Simulation summary

intermetallic W3IrPt2 (space group #123) by SCAN -> calculated electronic band gap 0.00 eV
PbSi6C2Ge5 (space group #160) by HSE -> D(E) averaged from about 0.4 eV below to about 0.4 eV above EF 0.041 states/eV per atom
SnSi5 (tin silicide) (space group #119) by PET-OMAD-S (machine-learned potential) -> bulk modulus B0 76 GPa
YNbO4 (yttrium niobium oxide) (space group #13) by r²SCAN -> electron effective mass 1.99 m₀
Ta2C (tantalum carbide) (space group #166), lattice fixed to that of Hf2C by r²SCAN -> D(E) averaged from about 0.2 eV below to about 0.2 eV above EF 0.612 states/eV per atom, mean Fermi speed 2.840 10⁵ m/s
MgCd2S3 (magnesium cadmium sulfide) (space group #164), under biaxial strain of -1% in the (0001) plane by r²SCAN+D4 -> V/N 19.0 A^3/atom
RbAuS (space group Cmcm) by PET-OMAD-S (machine-learned potential) -> bulk modulus B0 15 GPa
Zr4RuCu (space group Cmmm) by r²SCAN (remark: without LO-TO splitting) -> highest-frequency Γ mode without LO–TO splitting 230 1/cm
NaCd2AlS4 (space group I-42m), on the lattice of AgCd2AlS4 by r²SCAN -> calculated electronic band gap 2.75 eV
Ta3Pb (space group P4/mmm) by r²SCAN (remark: without LO-TO splitting) -> highest-frequency Γ mode without LO–TO splitting 186 1/cm
ordered Mg0.5Hg0.5Se (space group #122), +1% [001] uniaxial strain by HSE -> calculated minimum direct band gap 1.656 eV, E(ε) − E(0) 0.248 meV per atom, uniaxial stress (tension positive) 0.290 GPa
CaGeAs2 (space group #122) by LDA (remark: doubtful: the gap is so narrow that the bands may be crossed or inverted) -> calculated electronic band gap 0.09 eV
ordered FrTlI1.5Br0.5 (space group #6), -2% [001] uniaxial strain by GGA-PBEsol -> V/N 47.0 A^3/atom
intermetallic AgCuAl (space group #107) by GGA-PBEsol -> E_f -0.13 eV per atom
TeSe3O (space group #1), under biaxial strain of +1% in the (010) plane by r²SCAN+D3(BJ)-ATM -> V/N 26.4 A^3/atom
RhAs (rhodium arsenide) (space group #194) by r²SCAN -> V/N 16.1 A^3/atom [experiment: RhAs (Pnma): volume = 15.09 Å³/atom (diffraction)]
AlVO4 (space group Cmcm) by LDA -> average ε∞ 4.149, long-wavelength index of refraction (isotropic average) 2.037
RbKZnO2 (rubidium potassium zinc oxide) (space group #107) by BLYP -> calculated minimum direct band gap 1.954 eV
LuNbO4 (lutetium niobium oxide) (space group #50) by r²SCAN -> V/N 11.7 A^3/atom
AlRbBr3Cl3 (space group #1) by MACE-MPA-0 (machine-learned potential) -> GH 2.90 GPa, polycrystalline Young's modulus (Hill) 7.62 GPa, highest Γ-point phonon frequency of the simulation cell 468.8 1/cm, polycrystalline Poisson's ratio ν (Hill average) 0.314, longitudinal acoustic velocity (polycrystalline average) 2.115 km s⁻¹, vt (polycrystal) 1.102 km s⁻¹
TiNb2C2 (titanium niobium carbide) (space group #71) by PET-MAD-S 1.6 (machine-learned potential) (remark: without LO-TO splitting) -> highest-frequency Γ mode without LO–TO splitting 629 1/cm
In5NAs4 (space group #44) by HSE -> D(E) averaged from about 0.4 eV below to about 0.4 eV above EF 0.028 states/eV per atom
Y2HfN3 (space group P-3m1) by r²SCAN (remark: without LO-TO splitting) -> highest-frequency Γ mode without LO–TO splitting 524 1/cm
c-Zr3N4 (space group #220), under biaxial strain of +0.5% in the (110) plane by DD-RSH-CAM -> calculated minimum direct band gap 1.518 eV [experiment: unstrained Zr3N4 (cubic Th3P4 type, I-43d): band gap = 1.6 eV (direct; spectroscopy combined with theory, soft X-ray spectroscopy)]